First-principles data

According to PET-OMat-S (machine-learned potential), HfTaV2O8 (space group C2/m) has a lowest zone-center optical phonon frequency (negative if imaginary) of -1057 cm⁻¹. According to rVV10, Au8 Fe3 (space group C2/m) (in the ferromagnetic phase) has a mean density of states in a window of roughly ±0.4 eV centred on EF of 0.839 states/eV per atom, a DOS spin polarization near EF of -66.13 % and a largest on-site spin moment of 3.010 μ_B. At the r2SCAN+rVV10 level, Nb3Ta7 (space group C2/m) shows a mean density of states in a window of roughly ±0.2 eV centred on EF of 1.346 states/eV per atom. According to HSE06+D3(BJ), ordered Hf0.5Ti0.5SnSeTe3 (space group P1) (remark: doubtful: it includes the strain energy of another functional's geometry) has a ΔEf of -0.54 eV atom⁻¹. According to DFT (r2SCAN), Ir1 Sn2 U1 (space group Immm) has a cell volume per atom of 23.5 Å3/atom. According to rVV10, VCrMoMn (space group P42/mmc) has a mean density of states in a window of roughly ±0.2 eV centred on EF of 0.703 states/eV per atom, a DOS spin polarization near EF of -7.53 % and a largest on-site spin moment of 0.311 μ_B. At the DFT-PBEsol level, CaIn2 (space group P63/mmc) (+4.5% biaxial strain in the (11-20) plane) shows a mean density of states in a window of roughly ±0.2 eV centred on EF of 0.189 states/eV per atom, an elastic strain energy of 24.09 meV per atom and an avg. in-plane stress (+ = tension) of 3.027 GPa. According to DFT-PBEsol, CaRhP (space group P42/mmc) has a cell volume per atom of 22.1 Å3/atom. At the GLLB-SC level, C4H5IN2O (space group P-1) (at 4 GPa) shows a calculated energy gap of 4.91 eV. At the hybrid DFT (HSE06) level, B2 Ca1 F8 (space group P-3m1) shows a calculated energy gap of 10.32 eV. According to hybrid DFT (HSE06), ordered LiInTe1.5S0.5 (space group C2) has a calculated minimum direct band gap of 2.263 eV. According to hybrid DFT (HSE06), La2YMn4Sn4 (space group Immm) (at 6 GPa) (remark: not the ground state) has a calculated energy gap of 0.00 eV. According to optPBE-vdW, Bi1 Ge2 S5 Sc1 (space group R3m) has a ΔEf of -0.83 eV atom⁻¹. At the mBEEF level, Ba1 Mn2 N1 P1 (space group Cmcm) (remark: not the ground state; doubtful: the result may owe much to the strain of another method's geometry) shows a net spin moment of 1.07 Bohr magnetons per atom. According to hybrid DFT (HSE06), Mg2 O3 Zn1 (space group P21/m) has a calculated minimum direct band gap of 4.518 eV and a hole effective mass (harmonic mean over directions) of 1.246 m₀. At the DFT (r2SCAN) level, TaIr2 (space group Cmmm) (-3% uniaxial strain along [100]) shows a mean density of states in a window of roughly ±0.2 eV centred on EF of 0.449 states/eV per atom, an elastic strain energy of 14.89 meV per atom and a uniaxial stress (tension positive) of -9.926 GPa. At the DFT-PBEsol level, Ba1 K2 Se4 Si1 (space group I-42m) shows a hole effective mass (harmonic mean over directions) of 0.990 m₀. At the SevenNet-0 (machine-learned potential) level, Nb1 O4 Sc1 (space group C2/c) (remark: without LO-TO splitting) shows a highest Γ-point phonon frequency of 771 cm⁻¹. At the M06 level, Ga2InB3N6 (space group P-62m) shows a calculated energy gap of 2.80 eV. At the GW (G0W0@HSE06) level, C1 Cu1 N1 O1 (space group P21/m) (-0.75% biaxial strain parallel to (001)) shows a calculated energy gap of 5.10 eV. According to DFT (r2SCAN), La2 O5 Si1 (space group C2/c) (under biaxial strain of +3% in the (001) plane, other dimensions fixed) (remark: doubtful) has a hole effective mass (harmonic mean over directions) of 2.565 m₀. According to DFT (r2SCAN), O2 Si1 (space group I41/amd) (relaxed from anatase) (remark: without LO-TO splitting) has a highest Γ-point phonon frequency of 942 cm⁻¹. When O2 Si1 (rutile (stishovite), P42/mnm) is measured, the highest zone-centre phonon is 967 cm⁻¹ (Raman scattering). At the LDA+U level, C2 N2 S2 Zn1 (space group C2/m) (pressure: 0.5 GPa) shows a cell volume per atom of 15.0 Å3/atom. At the hybrid DFT (HSE06) level, Al4 Rh1 Sc1 Sn1 (space group P4/mmm) (+1% biaxial strain parallel to (100)) shows a calculated energy gap of 0.00 eV.